Simulation summary

Crystal & Space group & System & Method & Remark & Highest zone-center phonon frequency [cm⁻¹] & expt. \\
\hline
ordered PbZr₀.₅Ti₀.₅O₃ & Pmm2 & - & MACE-MPA-0 (machine-learned potential) & doubtful: it relaxed to a cell whose proportions differ from the given one's by over 8%; without LO-TO splitting & 739 & - \\
zinc blende indium mononitride & - & - & SCAN & without LO-TO splitting & 487 & InN (F-43m): highest zone-centre phonon 457 cm⁻¹ (film, Raman scattering) \\
Al2NP & P3m1 & - & GGA-PBE & without LO-TO splitting & 632 & - \\
Sn₂CGe & P3m1 & - & MACE-MPA-0 (machine-learned potential) & without LO-TO splitting & 493 & - \\
LiCoAl₂ & Fm3̄m & - & MACE-MPA-0 (machine-learned potential) & without LO-TO splitting & 467 & - \\
ScNbH₂ & Pmmm & +3.6% isotropic strain within the (100) plane & GGA-PBE & without LO-TO splitting & 1331 & - \\
4H-Ge & P63/mmc & -1% biaxial strain in the (0001) plane & Tersoff (force field) & without LO-TO splitting & 339 & unstrained Ge (Fd-3m): highest zone-centre phonon 301 cm⁻¹ (Raman spectroscopy) \\
rock salt lead monoselenide & - & - & GGA-PBEsol & without LO-TO splitting & 58 & zone-centre TO phonon 44 cm⁻¹ (NaCl type, 77 K) \\
AlBN₂ & P3m1 & +1.2% [0001] uniaxial strain & CHGNet 0.3.0 (machine-learned potential) & without LO-TO splitting & 935 & - \\
ordered Ba₀.₅Sr₀.₅PbO₃ & Cmmm & - & SevenNet-0 (machine-learned potential) & without LO-TO splitting & 550 & - \\
NaAg₃S₂ & Fd3̄m & - & DFT-LDA & without LO-TO splitting & 310 & - \\
TiTaNb₂Co₈ & P3m1 & - & SevenNet-0 (machine-learned potential) & without LO-TO splitting & 320 & - \\